Computed values

Compound, Symmetry, Functional, Remark, Result, experiment
rhombohedral TiVN2, R-3m, GGA-PBE, -, modulus of rigidity (G) 182 GPa; E-modulus 447 GPa, -
Au2HfIn, Fm-3m, r²SCAN, -, magnetization M 0.0 μB per atom, -
alpha-Ti, P63/mmc, r²SCAN, -, V/N 17 Å³/atom, volume 17.66 Å³/atom (diffraction)
trigonal Ba3Gd2WO9, P-3m1, r2SCAN+U, the magnetic order is undecided, magnetization M 0.9 μB per atom, -
monoclinic Li3Ni4O8, C2/m, r2SCAN+U, -, E_form -1.4 eV per atom, -
rhombohedral LuAlO3, R-3c, HSE, -, magnetization M 0.0 μB per atom, -
cubic ScCoH6, F-43m, GGA-PBEsol, -, magnetization M 0.0 μB per atom, -
orthorhombic LaSi, Cmcm, r²SCAN, -, density 5.37 g cm⁻³; energy above the lowest-energy combination of other phases -33 meV per atom; atomization energy per atom 5.11 eV per atom; density of states at the Fermi energy 0.75 per eV per atom, "LaSi (orthorhombic, Pnma): density 5.386 g/cm³ (X-ray density)"